DFT results

When RbTcO4 (space group I41/a) (at 3 GPa) is calculated with PET-OMat-S (machine-learned potential), the volume is 17.6 Å³/atom. Measurements on RbTcO4 (I41/a) at ambient pressure find a volume of 18.70 Å³/atom (diffraction).
We ran MACE-MPA-0 (machine-learned potential) on Ag5CuSn2 (space group Pmm2) and found that its volume is 18.6 Å³/atom.
When zinc-blende GaP (space group F-43m) is calculated with PBEsol, the volume is 20.1 Å³/atom. Measurements on it find a volume of 20.24 Å³/atom (diffraction).
When monoclinic Sr2MgB2S6 (space group C2/m) is calculated with WC, the volume is 20.8 Å³/atom.
We ran PBEsol on cubic La2O3 (space group Ia-3) (+1.6% biaxial strain in the (111) plane) and found that its volume is 18.2 Å³/atom. In the lab, unstrained La2O3 (Ia-3) shows a volume of 18.62 Å³/atom (diffraction).
When tetragonal Ba2ZrTiO6 (space group P4/mmm) (under 8 GPa pressure) is calculated with PBEsol, the volume is 13.1 Å³/atom.
We ran GFN1-xTB (tight binding) on tetragonal GeSi5N8 (space group I-4) ((001) in-plane biaxial strain of +1.6%) and found that its volume is 10.8 Å³/atom.
When Ba3ZrTi2O9 (space group Cmm2) (+1.6% biaxial strain in the (100) plane) is calculated with PBEsol, the volume is 13.7 Å³/atom.